1. tetragonal Ruddlesden-Popper Sr3Hf2O7, -2.4% [110] uniaxial strain: CHGNet 0.3.0 (machine-learned potential) mean atomic volume 14.9 Å³ per atom
2. ordered Si0.5Ge0.5 in Cm, monoclinic, +0.8% [010] uniaxial strain: DFT (PBE) reciprocal of the direction-averaged inverse hole effective mass 0.131 m₀, energy relative to the unstrained structure 0.504 meV per atom, axial stress under uniaxial loading (tensile positive) 0.991 GPa
3. LaScB4C4 in P4/m: MACE-MPA-0 (machine-learned potential) mean atomic volume 10.3 Å³ per atom
4. SiCO4 in Cmmm, orthorhombic, P = 1 GPa: PBE+D3(BJ) calculated E_gap 2.12 eV
5. ordered ZrS1.75Se0.25 in R3m, rhombohedral: DFT (PBE) reciprocal of the direction-averaged inverse hole effective mass 0.500 m₀
6. EuIr2B2 in Fddd: PBE+U cell parameter a 6.093 Å, b 9.416 Å, lattice constant c 10.73 Å; vs experimental value: a = 6.014, b = 9.343, c = 10.672 Å (diffraction, on the paper's own axes)
7. HfTiS2Se2 in C2: DFT (PBEsol) static dielectric constant κ 9.8
8. hexagonal H2CdO2, biaxial ε_∥ = -1.6%, (0001) plane: PBE+D3(BJ) out-of-plane strain ε_⊥ for the (0001) orientation 1.364 %
9. BaFeCoAs2 in I-4m2, tetragonal, biaxial ε_∥ = +1.2%, (100) plane: MACE-MPA-0 (machine-learned potential) energy relative to the unstrained structure 2.510 meV per atom, direction-averaged in-plane stress σ_ip (positive for tension) 1.698 GPa
10. LuCoNiO4 in R3m: DFT (PBE) (remark: doubtful) largest single-site spin moment (m_max) 1.557 Bohr magnetons
11. ideal β-cristobalite germanium dioxide, biaxial ε_∥ = +2%, (110) plane: DFT (PBEsol) (remark: doubtful) energy relative to the unstrained structure 8.870 meV per atom
12. Ta3Nb2C5 in C2/m: MACE-MPA-0 (machine-learned potential) mean atomic volume 11.3 Å³ per atom
13. CdAlS2Cl in P2/m, monoclinic: DFT (PBE) reciprocal of the direction-averaged inverse hole effective mass 0.863 m₀
14. In2Ga2P3As in Pmm2, +2% uniaxial strain along [100], other dimensions held: DFT (LDA) calculated minimum direct energy gap 0.436 eV
15. Ca2LaVO6 in P21/c: PBE+U mean atomic volume 13.5 Å³ per atom
16. HfAlC2 in R-3m, rhombohedral: DFT (PBE) mean atomic volume 11.3 Å³ per atom
17. tetragonal lead titanate: DFT (r2SCAN) mean atomic volume 13.1 Å³ per atom; vs experimental value: volume 12.62 Å³/atom (298 K, diffraction)
18. hcp Cd in P63/mmc: DFT (LDA) lowest optical phonon frequency at Γ (imaginary shown as negative) 38.80 cm⁻¹
19. SrNi9P5 in P63/mmc, hexagonal: DFT (PBE) formation energy -0.67 eV atom⁻¹
20. Ti12In2TlSn in P-6m2, hexagonal, +0.75% [0001] uniaxial strain: DFT (PBEsol) mean atomic volume 17.5 Å³ per atom
21. Ti3Fe6Sn2C in P-3m1: DFT (LDA) (remark: doubtful: it includes the strain energy of another functional's geometry) formation energy -0.13 eV atom⁻¹
22. FeCoNi2 in Pmma, orthorhombic: PET-OMat-S (machine-learned potential) VRH shear modulus G 93.25 GPa, Young's modulus E in the Hill approximation 238.6 GPa, Poisson's ratio from the Hill-averaged bulk and shear moduli 0.279, longitudinal wave velocity of the polycrystalline aggregate 5.889 km s⁻¹, transverse sound velocity v_t of the polycrystalline aggregate 3.259 km s⁻¹, θ_D^el 486.4 K
23. Fe3Co2Pd5 in C2/m, monoclinic, biaxial ε_∥ = +0.8%, (100) plane: DFT (LDA) total magnetic moment per atom 1.44 μB/atom
24. ordered AlP0.2As0.8 in Cm, monoclinic: TPSS mean atomic volume 22.7 Å³ per atom
25. ScAl3N4 in P3m1, at 8 GPa: TPSS electron band mass 0.92 m₀
26. Na2Au in I4/mcm: MACE-MPA-0 (machine-learned potential) mean atomic volume 26.0 Å³ per atom; vs experimental value: volume 25.31 Å³/atom (diffraction)
27. BaGaBO3F2 in P-62c, hexagonal, lattice parameters set to BaAlBO3F2 values: DFT (PBEsol) B_0 86 GPa
28. AlBP2 in P3m1, trigonal, biaxial ε_∥ = -2%, (0001) plane: DFT (PBEsol) mean atomic volume 15.2 Å³ per atom
29. low quartz (silica), biaxial ε_∥ = -0.5%, (0001) plane: Tersoff (force field) energy relative to the unstrained structure 0.223 meV per atom, direction-averaged in-plane stress σ_ip (positive for tension) -0.520 GPa
30. MoReS4, sheet, +3% biaxial strain in its plane: DFT (PBEsol) DOS near E_F (about ±0.2 eV) 0.690 states/eV per atom, energy relative to the unstrained structure 19.18 meV per atom, average in-plane stress (tensile positive) 3.260 N/m
31. InGaAlP3 in Imm2, orthorhombic: GFN1-xTB (tight binding) θ_D^el 350.8 K
32. h-BN in P63/mmc, +2.4% uniaxial strain along [1-100]: GFN1-xTB (tight binding) calculated E_gap 3.27 eV; vs experimental value: unstrained BN (hexagonal, P63/mmc): band gap 6.0 eV (direct)